Computed values

With DFT-r2SCAN, we obtain for Ti4NiGaN2 (P-6m2, hexagonal) (-0.5% [1-100] uniaxial strain) an average transverse strain of 0.149 %. Calculations on C6H10Br2N2Pt (P21/c, monoclinic) with HSE06+D3 yield a mean atomic volume of 12.0 Å³ per atom. Experimentally, C6H10Br2N2Pt (P21/c) has a volume of 12.18 Å³/atom (190 K, diffraction). With DFT-r2SCAN, we obtain for Cd3Zn4SSe6 (Cm, monoclinic) (+0.75% [010] uniaxial strain) a mean atomic volume of 24.8 Å³ per atom. With DFT-PBEsol, we obtain for Ba4Sn2Bi5 (P2/m, monoclinic) a ΔH_f of -0.72 eV per atom. Calculations on NbMn8Fe3 (P3m1, trigonal) with N12 yield a ΔH_f of 0.01 eV per atom. Calculations on C4H6 (C2/m, monoclinic) ((001) biaxial strain, ε = -0.75%) with DFT (LDA) yield an E_strain of 0.103 meV per atom and an average in-plane stress (tensile positive) of -0.294 GPa. Calculations on ZnInF6 (R-3, rhombohedral) (+2.4% [0001] uniaxial strain) with DFT-r2SCAN yield a density of electronic states g(E) within roughly 0.2 eV on either side of the Fermi level of 0.994 states/eV per atom, an E_strain of 1.568 meV per atom and an applied uniaxial stress (σ > 0 for tension) of 1.203 GPa. With LAK, we obtain for Ti5Te8 (C2/m, monoclinic) a density of electronic states g(E) within roughly 0.4 eV on either side of the Fermi level of 0.735 states/eV per atom. Calculations on CdMn2SSe2 (Imm2, orthorhombic) with MACE-MPA-0 (machine-learned potential) (remark: not the ground state) yield a lowest zone-center optical phonon frequency (negative if imaginary) of 49.99 1/cm. With DFT-HSE06, we obtain for cobalt carbodiimide (P63/mmc, hexagonal) a density of electronic states g(E) within roughly 0.2 eV on either side of the Fermi level of 0.256 states/eV per atom, a shear modulus (VRH average) of 77.80 GPa, a VRH Young's modulus of 203.5 GPa, an elastic constant C11 of 241.7 GPa, an elastic constant C12 of 80.22 GPa and an elastic constant C13 of 123.5 GPa. Calculations on YInS2 (R-3m) with DFT-HSE06 (remark: doubtful: it includes the strain energy of another functional's geometry) yield a ΔH_f of -1.56 eV per atom. Calculations on CePt2Al2 (P4/nmm) with DFT-PBEsol yield a net magnetization of 0.12 μB/atom. With DFT-PBEsol, we obtain for KClF6 (R-3m, rhombohedral) (remark: without LO-TO splitting) a highest Γ-point phonon frequency of 618 1/cm. Calculations on SrAs4O6Br2 (I4/mmm) with rVV10 yield a lowest zone-center optical phonon frequency (negative if imaginary) of -211.3 1/cm. With DFT-r2SCAN, we obtain for Nb4Au (Fmmm, orthorhombic) (+1.2% [001] uniaxial strain) a cell parameter a of 3.418 Å, a b lattice parameter of 4.392 Å, a cell length c of 23.71 Å, a calculated density of 10.61 g/cm3, an average distance from each atom to its closest neighbor of 2.782 Å and a minimum first-shell coordination distance d_min of Au of 2.782 Å. With DFT-HSE06, we obtain for MnFePtPd (Imm2, orthorhombic) (cell parameters taken from MnFePtNi) a net magnetization of 0.00 μB/atom. With GW (G0W0@r2SCAN), we obtain for PbSnSb2O8 (C2/m, monoclinic) a calculated direct band gap of 3.697 eV. Calculations on Sr2Mn4GaSi3 (Amm2, orthorhombic) with PET-OMat-S (machine-learned potential) yield a compression modulus of 50 GPa. Calculations on C7H9NO2S (P1, triclinic) ((100) biaxial strain, ε = -0.75%) with r2SCAN+D3(BJ) yield a cell parameter a of 5.035 Å, a b lattice parameter of 8.108 Å, a cell length c of 9.609 Å, a calculated density of 1.520 g/cm3, an average distance from each atom to its closest neighbor of 1.160 Å and a minimum first-shell coordination distance d_min of C of 1.081 Å. Measurements on C7H9NO2S (P1) find a = 5.156, b = 8.325, c = 9.858 Å (single crystal, 295 K, single-crystal X-ray diffraction, on the paper's own axes). With Stillinger-Weber (force field), we obtain for Cd5HgS4Se2 (P3m1, trigonal) a lowest zone-center optical phonon frequency (negative if imaginary) of 35.39 1/cm. Calculations on Mn6O (P-31m, trigonal) (-2.25% [11-20] uniaxial strain) with DFT-r2SCAN yield an average transverse strain of 0.751 %. With DFT-HSE06, we obtain for Fr4K2ICl5 (P-3m1) (at 6 GPa) a calculated band-gap energy of 4.28 eV. Calculations on β-Li3TaO4 (C2/c) (+2% uniaxial strain along [001]) with DFT-r2SCAN (remark: doubtful) yield a conduction-band effective mass of 1.72 mₑ. Calculations on NaIrS2 (P-3m1, trigonal) with vdW-DF-cx (remark: without LO-TO splitting) yield a highest Γ-point phonon frequency of 343 1/cm. Calculations on cadmium sulfide (P3m1, trigonal) with evGW0@r2SCAN yield a calculated band-gap energy of 2.21 eV. As measured, CdS (wurtzite, P63mc) has a band gap of 2.53 eV (300 K). Calculations on Zr4Ti4CdAg3 (I4mm, tetragonal) with AM05 yield a density of electronic states g(E) within roughly 0.4 eV on either side of the Fermi level of 0.942 states/eV per atom. With DFT (LDA), we obtain for Ni7Au2 (P-31m, trigonal) (remark: doubtful: it includes the strain energy of another functional's geometry) a ΔH_f of 0.21 eV per atom. Calculations on BaPdF5 (Immm) with BEEF-vdW (remark: doubtful: it includes the strain energy of another functional's geometry) yield a ΔH_f of -2.53 eV per atom. With PBEsol+U, we obtain for plutonium trifluoride (P63/mmc, hexagonal) a largest single-site spin moment (m_max) of 4.414 μB. With DFT-r2SCAN, we obtain for LuNiGa5 (P4/mmm, tetragonal) a calculated band-gap energy of 0.00 eV. Calculations on PbHg2Zn3Se6 (Pmm2) with DFT-PBEsol yield a hole effective mass (harmonic mean over directions) of 0.831 mₑ and a median energy of optical excitations of 3.699 eV. Calculations on Sr4MgZnSb4 (Cm) (+0.75% biaxial strain in the (001) plane) with PET-OMAD-S (machine-learned potential) yield an E_strain of 0.670 meV per atom and an average in-plane stress (tensile positive) of 0.449 GPa.